{"compound": "ordered Ge0.5Si0.5O2", "space_group": "C2/c", "method": "rigid-ion Morse (force field)", "cell volume per atom [Å3/atom]": 15.4}
{"compound": "ordered ZnS0.6Se0.4", "space_group": "R3m", "system": "-2% uniaxial strain parallel to [1-100]", "method": "Stillinger-Weber (force field)", "cell volume per atom [Å3/atom]": 20.9}
{"compound": "PdNi3Ge4", "space_group": "Pm", "method": "PBEsol", "cell volume per atom [Å3/atom]": 13.8}
{"compound": "L12 InPt3", "expt.": "volume = 15.86 Å³/atom (diffraction)", "method": "MACE-MPA-0 (machine-learned potential)", "cell volume per atom [Å3/atom]": 16.7}
{"compound": "PbGeSi2O8", "space_group": "P3m1", "method": "PET-OMAD-S (machine-learned potential)", "cell volume per atom [Å3/atom]": 20.9}
{"compound": "BaSrZr2O6", "space_group": "Amm2", "method": "PBEsol", "cell volume per atom [Å3/atom]": 14.3}
{"compound": "CrFe2Ni", "space_group": "P4mm", "method": "PET-OMat-S (machine-learned potential)", "cell volume per atom [Å3/atom]": 11.2}
{"compound": "ordered Ge1.5Si1.5N4", "space_group": "R3", "system": "+1.5% uniaxial strain parallel to [0001]", "method": "PBEsol", "cell volume per atom [Å3/atom]": 10.5}
{"compound": "HfZrSi2O8", "space_group": "I-4m2", "system": "+2% biaxial strain in the (110) plane", "method": "MACE-MPA-0 (machine-learned potential)", "cell volume per atom [Å3/atom]": 11.4}
{"compound": "LaHf3Bi5", "space_group": "P-62m", "system": "at 1.5 GPa", "method": "PBE", "cell volume per atom [Å3/atom]": 39.3}
{"compound": "InGaAl4N6", "space_group": "Cm", "system": "-2.25% uniaxial strain along [100]", "method": "PBEsol", "cell volume per atom [Å3/atom]": 11.3}
{"compound": "NaSr2SiI", "space_group": "P4mm", "system": "-1% uniaxial strain parallel to [001]", "method": "PBEsol", "cell volume per atom [Å3/atom]": 41.6}
{"compound": "Ta3NbAs3P", "space_group": "C2", "method": "SCAN", "cell volume per atom [Å3/atom]": 16.7}
{"compound": "C15 ZrNi2", "expt.": "volume = 13.78 Å³/atom (diffraction)", "method": "r2SCAN", "cell volume per atom [Å3/atom]": 13.8}
{"compound": "h-BN", "space_group": "P63/mmc", "system": "-0.8% uniaxial strain parallel to [0001]", "expt.": "unstrained BN (P63/mmc): volume = 9.04 Å³/atom (diffraction)", "method": "LDA", "cell volume per atom [Å3/atom]": 8.6}
{"compound": "WHfO4", "space_group": "Cmmm", "system": "at 8 GPa", "method": "PBEsol", "cell volume per atom [Å3/atom]": 11.5}
{"compound": "bct Sn", "space_group": "I4/mmm", "expt.": "volume = 29.51 Å³/atom (diffraction)", "method": "PBEsol", "cell volume per atom [Å3/atom]": 26.2}
{"compound": "rocksalt ZrN", "space_group": "Fm-3m", "expt.": "volume = 11.99 Å³/atom (diffraction)", "method": "CHGNet 0.3.0 (machine-learned potential)", "cell volume per atom [Å3/atom]": 12.3}
{"compound": "tetragonal ZrAl3", "system": "-1% biaxial strain parallel to (001)", "expt.": "unstrained ZrAl3 (I4/mmm): volume = 17.26 Å³/atom (diffraction)", "method": "EAM (force field)", "cell volume per atom [Å3/atom]": 18.4}
{"compound": "Zr2NO", "space_group": "R-3m", "system": "at 7.5 GPa", "method": "MACE-MPA-0 (machine-learned potential)", "cell volume per atom [Å3/atom]": 12.3}
{"compound": "rock-salt LaSe", "space_group": "Fm-3m", "expt.": "volume = 27.82 Å³/atom (diffraction)", "method": "PBE", "cell volume per atom [Å3/atom]": 28.4}
{"compound": "PbTiO3", "space_group": "Amm2", "expt.": "PbTiO3 (P4mm): volume = 12.63 Å³/atom (diffraction)", "method": "PET-OMAD-S (machine-learned potential)", "cell volume per atom [Å3/atom]": 12.4}
{"compound": "Fe5Cu3", "space_group": "I4/mmm", "method": "PBE", "cell volume per atom [Å3/atom]": 11.9}
{"compound": "Lu2Sc2Si3", "space_group": "P-6m2", "system": "at 2 GPa", "method": "PBEsol", "cell volume per atom [Å3/atom]": 23.8}
{"compound": "LiNa2CuTe2", "space_group": "P-6m2", "method": "r2SCAN+D3(BJ)-ATM", "cell volume per atom [Å3/atom]": 23.5}
{"compound": "MnFePd3Ni3", "space_group": "Amm2", "method": "PET-OMat-S (machine-learned potential)", "cell volume per atom [Å3/atom]": 13.1}
{"compound": "Ba2RuTaO6", "space_group": "P4/mmm", "system": "+2% biaxial strain parallel to (001)", "method": "PBE", "cell volume per atom [Å3/atom]": 14.1}
{"compound": "dhcp Cu", "expt.": "Cu (Fm-3m): volume = 11.81 Å³/atom (diffraction)", "method": "GFN1-xTB (tight binding)", "cell volume per atom [Å3/atom]": 14.0}
{"compound": "ordered W0.6Mo0.4Si2", "space_group": "Fmmm", "method": "PBEsol", "cell volume per atom [Å3/atom]": 13.3}
{"compound": "ordered In0.5Al0.5N", "space_group": "P3m1", "system": "+0.5% uniaxial strain parallel to [0001]", "method": "PBEsol", "cell volume per atom [Å3/atom]": 12.9}
{"compound": "Ta3SbO10", "space_group": "Pmm2", "system": "-1.2% uniaxial strain parallel to [001]", "method": "PBEsol", "cell volume per atom [Å3/atom]": 13.7}
{"compound": "Co2SiO4", "space_group": "Fd-3m", "system": "-3% biaxial strain in the (001) plane", "expt.": "unstrained Co2SiO4 (Pnma): volume = 10.54 Å³/atom (diffraction)", "method": "PBE", "cell volume per atom [Å3/atom]": 9.4}